Simulation summary

Task: estimate the PBE+D3(BJ) result for Hf2ZrS6 [P-3m1] (remark: without LO-TO splitting).
Answer: highest zone-center phonon frequency 347 cm⁻¹

Q: What does DFT (PBEsol) give for AlBN2 [Pmc2_1] (uniaxial strain ε = +3% along [100]) (remark: without LO-TO splitting)?
A: The highest zone-center phonon frequency is 1010 cm⁻¹.

Q: What does DFT (PBE) give for Fe2CoNi [P4/mmm] (remark: without LO-TO splitting)?
A: The highest zone-center phonon frequency is 247 cm⁻¹.

Q: What does DFT (PBE) give for Au2Bi [Fd-3m] (at 0.5 GPa) (remark: without LO-TO splitting)?
A: The highest zone-center phonon frequency is 174 cm⁻¹.

Q: What does CHGNet 0.3.0 (machine-learned potential) give for a sheet of SnI2 (remark: without LO-TO splitting)?
A: The highest zone-center phonon frequency is 81 cm⁻¹.

Experiment gives PbTiO3 (tetragonal perovskite, P4mm) a highest zone-centre phonon of 626.8 cm⁻¹ (ceramic, 300 K, unpolarised Raman).
Task: estimate the DFT (PBEsol) result for cubic PbTiO3 (remark: without LO-TO splitting).
Answer: highest zone-center phonon frequency 496 cm⁻¹

Task: estimate the MACE-MPA-0+D3(BJ) (machine-learned potential) result for HgO [P3221] (remark: without LO-TO splitting).
Answer: highest zone-center phonon frequency 553 cm⁻¹

Q: What does DFT (PBEsol) give for trigonal Mg3As2 (remark: without LO-TO splitting)?
A: The highest zone-center phonon frequency is 285 cm⁻¹.

Q: What does DFT-LDA give for InGa2AlSb4 [Pm] (remark: without LO-TO splitting)?
A: The highest zone-center phonon frequency is 316 cm⁻¹.

Task: estimate the SevenNet-l3i5 (machine-learned potential) result for Hf2VC3 [P-3m1] (remark: without LO-TO splitting).
Answer: highest zone-center phonon frequency 642 cm⁻¹

Q: What does DFT (PBEsol) give for GaAlNP [P3m1] (remark: without LO-TO splitting)?
A: The highest zone-center phonon frequency is 660 cm⁻¹.

Q: What does PET-OMAD-S+D3(BJ) (machine-learned potential) give for In3GaSe3S [P3m1] (at 4 GPa) (remark: without LO-TO splitting)?
A: The highest zone-center phonon frequency is 307 cm⁻¹.

Q: What does DFT (PBEsol) give for In2GaP3 [I-4m2] (remark: without LO-TO splitting)?
A: The highest zone-center phonon frequency is 342 cm⁻¹.

Task: estimate the MACE-MPA-0 (machine-learned potential) result for TiMo3N4 [P-6m2] (remark: without LO-TO splitting).
Answer: highest zone-center phonon frequency 591 cm⁻¹

Experimentally, unstrained ZnGeN2 (Pna21) has a highest zone-centre phonon of 785.9 cm⁻¹ (single crystal, polarized micro-Raman).
Task: estimate the DFT (PBE) result for ZnGeN2 [R3m] (constrained to the ZnSiN2 lattice) (remark: without LO-TO splitting).
Answer: highest zone-center phonon frequency 829 cm⁻¹

Task: estimate the MACE-MPA-0 (machine-learned potential) result for CdMnO2 [R3m] (remark: not the ground state; without LO-TO splitting).
Answer: highest zone-center phonon frequency 455 cm⁻¹